DFT results

| Formula | Symmetry | System | Method | Remark | Highest zone-center phonon [cm⁻¹] | measured |
|---|---|---|---|---|---|---|
| WMoO6 | R3m | -1% uniaxial strain along [0001] | HSE | without LO-TO splitting | 1095 | - |
| K2CdSnBi2 | P3m1 | - | HISS | without LO-TO splitting | 156 | - |
| MgMnCo2 | P4/mmm | -0.75% biaxial strain parallel to (001) | GGA-PBEsol | without LO-TO splitting | 306 | - |
| K2GeH6 | Fm-3m | - | MACE-MPA-0 (machine-learned potential) | without LO-TO splitting | 1559 | - |
| H | I4/mmm | under 1 GPa | DFT-LDA | without LO-TO splitting | 4073 | H2 (P63/mmc) at ambient pressure: highest zone-centre phonon 4150 cm⁻¹ (coherent Raman spectroscopy of the Q1(0) vibron) |
| PdNiO2 | R-3m | +0.5% biaxial strain parallel to (0001) | r²SCAN | without LO-TO splitting | 628 | - |
| Ba4O3 | P-43m | - | GGA-PBEsol | without LO-TO splitting | 329 | - |
| LaCoSi | I41md | at the lattice parameters of LaPdSi | r²SCAN | without LO-TO splitting | 248 | - |
| SrPb5Te6 | C2/m | +4.5% biaxial strain in (010), no Poisson relaxation | r²SCAN | without LO-TO splitting | 104 | - |
| CdGaAlSSe3 | P1 | +1% biaxial strain parallel to (001) | HSE | without LO-TO splitting | 415 | - |
| K2AcLaTe4 | P2/m | - | r2SCAN+D3(BJ) | without LO-TO splitting | 142 | - |
| Ba2MgSb2 | Cmc21 | - | r²SCAN | without LO-TO splitting | 230 | - |
| BeZn4SSe4 | R3m | - | GGA-PBEsol | without LO-TO splitting | 526 | - |
| Ga4B2As3Sb3 | P3m1 | - | PET-OMat-S (machine-learned potential) | without LO-TO splitting | 585 | - |
| CaZnSi | C2/m | - | GGA-PBEsol | without LO-TO splitting | 357 | - |
| MgTi2Au3 | P4/mmm | - | EAM (force field) | doubtful: it relaxed to a cell whose proportions differ from the given one's by over 8%; without LO-TO splitting | 222 | - |